Computed values

In2AlAs3 [P-3m1]; PET-OMat-S (machine-learned potential); volume 22.0 Å³ per atom
SrRu₂ZrO₆ [Fm3̄m]; GGA-PBEsol; density of states within about 0.2 eV of the Fermi level 0.737 states/eV per atom; spin polarisation near the Fermi level -51.48 %; largest spin moment on one atom 0.518 μB
zirconium nitride bromide, ultrathin sheet; GGA-PBEsol; ionization potential 6.49 eV
MnFe₂Ni [Pmmm]; PET-OMat-S (machine-learned potential); formation energy 0.02 eV per atom
BaCaHf₂O₆ [P4/mmm]; RPBE; calculated band gap 3.73 eV
EuRu2Ga10 [Cmcm]; PBE+U; lattice constant a 9.489 Å; lattice constant b 10.16 Å; lattice constant c 9.330 Å
γ-Zn₃P₂O₈ [P2₁/c]; GLLB-SC; mean electron effective mass 0.47 electron masses
ordered Ge₀.₅Si₀.₅O₂ [P6₃mc]; SCAN; calculated band gap 4.75 eV
L12 VRh₃; MACE-MPA-0 (machine-learned potential); volume 13.9 Å³ per atom [measured: volume = 13.66 Å³/atom (diffraction)]
Sc₂GaAlO₆ [P6̄m2], +1.6% uniaxial strain along [0001], other dimensions held; GGA-PBEsol; mean electron effective mass 0.54 electron masses
Na₂CdSn [P6₃/mmc]; BLYP; volume 29.7 Å³ per atom [measured: volume = 27.25 Å³/atom (diffraction)]
CuNbO3 [R3c]; r²SCAN (remark: doubtful); hole mass (harmonic mean over directions) 2.356 m_e